{"compound": "SnSi3", "space_group": "P3m1", "method": "CHGNet 0.3.0 (machine-learned potential)", "cell volume per atom [Å3/atom]": 23.8}
{"compound": "LiGeVO4", "space_group": "Cmcm", "method": "PBE+U", "unit cell dimension a [Å]": 5.629, "cell length b [Å]": 8.570, "c lattice constant [Å]": 6.248}
{"compound": "Ca2HfRuO6", "space_group": "C2/m", "method": "MACE-MPA-0 (machine-learned potential)", "cell volume per atom [Å3/atom]": 12.5}
{"compound": "WSiC2", "space_group": "P3m1", "system": "P3m1 order with 12% unlike pairs", "method": "PET-OMat-S (machine-learned potential)", "cell volume per atom [Å3/atom]": 11.7}
{"compound": "GaSe (gallium(II) selenide)", "system": "two-dimensional (2D) nanosheet", "method": "DFT (LDA)", "orientationally averaged effective hole mass (harmonic average) [m_0]": 2.957}
{"compound": "Pb2ZnF6", "space_group": "I4/mmm", "method": "HSE06@PBE", "calculated direct gap Eg,dir [eV]": 6.256}
{"compound": "WMoO6", "space_group": "P4mm", "system": "at 4.5 GPa", "method": "MACE-MPA-0 (machine-learned potential)", "remark": "without LO-TO splitting", "top zone-centre optical mode [cm^-1]": 997}
{"compound": "TaMo2N3", "space_group": "P-6m2", "method": "PBE+SOC", "DOS within ~0.4 eV of EF [states/eV per atom]": 0.418}
{"compound": "FeSe (ferrous selenide)", "system": "two-dimensional (2D) nanosheet, +1.5% biaxial strain in its plane", "method": "DFT-PBE", "remark": "doubtful", "E_vac − EF [eV]": 4.41}
{"compound": "CdZn3O4", "space_group": "Cm", "system": "+3.6% biaxial strain in the (001) plane", "method": "PBE0@PBE", "calculated band gap Eg [eV]": 2.53, "expt.": "CdZn3O4 (alloy, P63mc): band gap 2.46 eV (film, near-band-edge luminescence)"}
{"compound": "NaCuCoO2", "space_group": "Pnma", "method": "PBE+U", "cell volume per atom [Å3/atom]": 12.7}
{"compound": "h-scandium mononitride", "space_group": "P63/mmc", "method": "DFT-PBE", "remark": "without LO-TO splitting", "top zone-centre optical mode [cm^-1]": 496, "expt.": "ScN (Fm-3m): highest zone-centre phonon 340.7 cm⁻¹ (film, spectroscopic ellipsometry)"}